Computed values

Crystal & Symmetry & Case & Theory & Remark & Result & experimental value \\
\hline
orthorhombic ScInAlN$_3$ & Imm2 & - & DFT (PBEsol) & - & electron effective mass m* 0.52 m0 & - \\
rhombohedral Au$_5$Ga & R32 & - & DFT (PBEsol) & - & lattice parameter a 4.995 Å; cell parameter along the c axis 14.02 Å; density ρ 17.34 g/cm³; ⟨d$_{NN}$⟩ 2.859 Å & - \\
trigonal ordered Cd$_{0.25}$Zn$_{0.75}$S$_{0.5}$Se$_{0.5}$ & P3m1 & -2.4% uniaxial strain along [1-100] & Stillinger-Weber (force field) & - & elastic strain energy 3.483 meV atom⁻¹; applied uniaxial stress (σ > 0 for tension) -2.055 GPa & - \\
beta-gallium monosulfide & P6$_3$/mmc & on the lattice of GaSe & rev-vdW-DF2 & - & G$_{VRH}$ 12.13 GPa; VRH-averaged elastic modulus E 26.74 GPa; single-crystal elastic constant C11 71.20 GPa; single-crystal elastic constant C12 9.91 GPa; single-crystal elastic constant C13 -0.59 GPa & unstrained GaS (P63/mmc): C12 33.4 GPa (Brillouin scattering by Polian et al.); unstrained GaS (β, P63/mmc): C11 155 GPa (neutron scattering), C13 15 GPa (single crystal, Brillouin scattering) \\
corundum-type Ti2O3 & R-3c & +1% biaxial strain in the (0001) plane & GFN1-xTB (tight binding) & - & average volume per atom 10 A^3/atom & unstrained Ti2O3 (R-3c): volume 10.44 Å³/atom (diffraction) \\
rhombohedral ordered Cd$_{0.4}$Zn$_{0.6}$S$_{0.6}$Te$_{0.4}$ & R3m & +0.5% biaxial strain in the (11-20) plane & Stillinger-Weber (force field) & - & average volume per atom 25 A^3/atom & - \\
tetragonal CaLiSi & P4/nmm & - & DFT (PBE) & doubtful: it includes the strain energy of another functional's geometry & enthalpy of formation -0.3 eV atom⁻¹ & - \\
hexagonal AlMoCo$_6$ & P$\bar{6}$m2 & - & EAM (force field) & - & average volume per atom 12 A^3/atom & - \\
trigonal ordered ZnSe$_{0.5}$Te$_{0.5}$ & P3m1 & - & DFT-LDA & - & average volume per atom 24 A^3/atom & - \\
orthorhombic PbSi$_2$C$_3$ & Imm2 & +2.4% uniaxial strain along [010] & PBE0@PBE & - & calculated band-gap energy 1.9 eV & - \\
cubic ordered Mg$_{0.5}$Cd$_{0.5}$Ga$_2$O$_4$ & F$\bar{4}$3m & +2% biaxial strain in the (001) plane, other dimensions held & DFT-LDA & - & elastic strain energy 10.09 meV atom⁻¹; average in-plane stress (tensile positive) 7.143 GPa & - \\
Cd3Hg3Be5ZnS12 & P31m & -4.5% biaxial strain in the (0001) plane, other dimensions held & DFT-LDA & - & calculated minimum direct band gap 0.521 eV & - \\
Ge2Si & Imm2 & at 8 GPa & DFT-LDA & - & minimum optical phonon frequency ω$_{min}$ at the Γ point (imaginary modes negative) 81.13 1/cm & - \\
triclinic ordered Si$_{0.5}$Ge$_{0.5}$O$_2$ & P1 & P1 order with 50% unlike pairs & RPBE+D3 & doubtful: it includes the strain energy of another functional's geometry & ΔE vs. P21 order -22.50 meV atom⁻¹ & - \\
HfSnMoS$_6$ & - & sheet & HSE06 hybrid DFT & doubtful: the step to a band edge, which was taken from another method's bands, may not hold here & calculated band-gap energy 0.5 eV & - \\
orthorhombic ordered In$_{0.5}$Ga$_{0.5}$Se$_{0.25}$Te$_{0.75}$ & Fmm2 & +1.5% biaxial strain in the (100) plane & RPBE & - & average volume per atom 34 A^3/atom & - \\